Simulation summary

Ca2Ag2Bi2Se3S3 (space group Pm, no. 6), at the lattice parameters of Sr2Ag2Bi2Se3S3 | TASK | computed smallest valence-to-conduction band gap at the same k-point 1.738 eV
CCl3F3Si (space group C2/m, no. 12), external pressure of 2 GPa | HSE06+D3 | lattice constant a 11.35 angstrom | b-axis length 8.880 angstrom | c 5.881 angstrom | density 2.283 g/cm^3 | average nearest-neighbor distance 1.663 angstrom | shortest F–neighbor distance in the first coordination shell 1.345 angstrom [expt.: CCl3F3Si (C2/m): a = 11.644, b = 9.383, c = 6.227 Å (single crystal, single-crystal X-ray diffraction, on the paper's own axes)]
Ga3Al5N7P (space group P3m1, no. 156) | DFT (PBEsol) | volume 11.7 Å³ per atom
Ag2TiN2 (space group P-3m1) | DFT (PBEsol) | mean density of states in a window of roughly ±0.2 eV centred on EF 0.243 states/eV per atom | Voigt–Reuss–Hill shear modulus 46.74 GPa | VRH-averaged elastic modulus E 128.3 GPa | elastic stiffness constant C11 298.1 GPa | elastic stiffness constant C12 116.5 GPa | elastic stiffness constant C13 115.5 GPa
Ir8Ni (space group I4/mmm, no. 139), +2% biaxial strain in (110), no Poisson relaxation | DFT (PBEsol) | computed energy band gap 0.00 eV
AtBr2F (space group Cmc21, no. 36) | TASK | hole conductivity effective mass (directional harmonic mean) 1.845 mₑ
Ag3Mn3VS8 (space group R-3m, no. 166), (0001) plane strained biaxially by +0.75% | DFT (PBEsol) | magnetic moment 0.79 μ_B/atom
CO2 (space group P42/mnm, no. 136), external pressure of 0.5 GPa | PBEsol+D3(BJ) | volume 13.5 Å³ per atom [expt.: CO2 (Pa-3) at ambient pressure: volume 14.82 Å³/atom (150 K, diffraction)]
Sr3PbHf2O9 (space group P-3m1, no. 164) | LDA (VWN) | computed energy band gap 3.09 eV
MgZnSi2P4O16 (space group C2/m, no. 12) | SevenNet-0 (machine-learned potential) | volume 10.5 Å³ per atom
RuCoNiSi6 (space group Imm2, no. 44) | r²SCAN+rVV10 | mean density of states in a window of roughly ±0.2 eV centred on EF 0.310 states/eV per atom
Sr3W2N6 (space group I4/mmm, no. 139) | PET-MAD-S 1.6 (machine-learned potential) | lowest ω_opt(Γ) (< 0 if imaginary) -131.8 1/cm
HfVAg (space group P4/nmm, no. 129) | HSE06 hybrid DFT | lowest ω_opt(Γ) (< 0 if imaginary) 34.48 1/cm
In3Ga2P4As (space group I-4m2), at 3 GPa | HSE06 hybrid DFT | dilatation ΔV/V -3.904 %
MnPdNi (space group C2/m, no. 12) | DFT (PBEsol) | mean density of states in a window of roughly ±0.2 eV centred on EF 0.897 states/eV per atom | spin polarisation near the Fermi level -3.36 % | largest local spin magnetic moment μ_spin 3.484 μB
C4H9P7 (space group P21/m, no. 11) | DFT-LDA | mean density of states in a window of roughly ±0.4 eV centred on EF 0.086 states/eV per atom
ZnGa2S4 (space group P-3m1) | PET-OMat-S+D3(BJ) (machine-learned potential) | heat of formation -0.69 eV per atom
ZnO (space group P3m1), -1.2% uniaxial strain along [11-20] | DFT (PBEsol) | electron effective mass 0.12 mₑ [expt.: unstrained ZnO (wurtzite, P63mc): electron mass 0.28 m_e (isotropic)]
InNbP2O8 (space group C2/m) | PET-OMAD-S (machine-learned potential) | volume 15.7 Å³ per atom
Y2AgZn4Ga3 (space group P-4m2, no. 115) | PET-OMat-S (machine-learned potential) (remark: without LO-TO splitting) | ω_max(Γ) 247 1/cm
Mn4Fe2PbSn (space group P-4m2, no. 115) | r2SCAN meta-GGA (remark: not the ground state) | mean density of states in a window of roughly ±0.2 eV centred on EF 0.633 states/eV per atom | spin polarisation near the Fermi level -33.56 % | largest local spin magnetic moment μ_spin 3.454 μB
chalcopyrite ZnSnAs2 (space group I-42d, no. 122), (001) plane strained biaxially by -1.5% | HSE06 hybrid DFT | computed smallest valence-to-conduction band gap at the same k-point 0.719 eV | strain energy Es 3.631 meV per atom | average of the two in-plane principal stresses (tension taken as positive) -1.511 GPa [expt.: unstrained ZnSnAs2 (I-42d): band gap 0.7 eV (polycrystal, thermal gap from Arrhenius slope of high-temperature conductivity)]
Ba2Fe2OSe2Br2 (space group I4/mmm, no. 139) | DFT (PBEsol) | heat of formation -1.24 eV per atom
Ca7Bi3O2 (space group I4/mmm, no. 139), (001) plane strained biaxially by +1.6% | HSE06 hybrid DFT | computed energy band gap 0.00 eV